crystal & space group & system & theory & remark & result & observed \\
\hline
AlCaCuZn & #160 & - & PET-MAD-S 1.6 (machine-learned potential) & - & lowest optical phonon at the zone centre (negative if imaginary) 114.8 cm⁻¹ & - \\
Na2TlPO4 & I-42m & - & AM05 & - & mean electron mass 0.67 m_e & - \\
AgHfIrSn & #119 & - & PET-OMAD-S (machine-learned potential) & doubtful: it relaxed to a cell whose proportions differ from the given one's by over 8% & volume 17.6 Å³/atom & - \\
AlCuHfNi & #44 & - & N12 & - & volume 13.9 Å³/atom & - \\
AuBiRb2 & #63 & - & HSE06 & - & energy of formation -0.46 eV/atom & - \\
rhombohedral Sb2Te3 & #166 & +1.6% [1-100] uniaxial strain, lateral dimensions fixed & SCAN+rVV10 & - & energy relative to the unstrained cell 1.884 meV/atom; uniaxial stress, positive in tension 1.187 GPa & - \\
Zr4NiCu & Cmmm & - & HSE06 & - & energy of formation -0.18 eV/atom & - \\
Br2ORb4 & #139 & - & HSE06 & - & density 3.292 g/cm³; mean distance to the nearest neighbour 2.941 Å; lattice constant a 5.481 Å; lattice constant c 17.38 Å; mean distance from the Rb site to its first shell of neighbours 2.720 Å & a = 5.444, c = 17.25 Å (diffraction) \\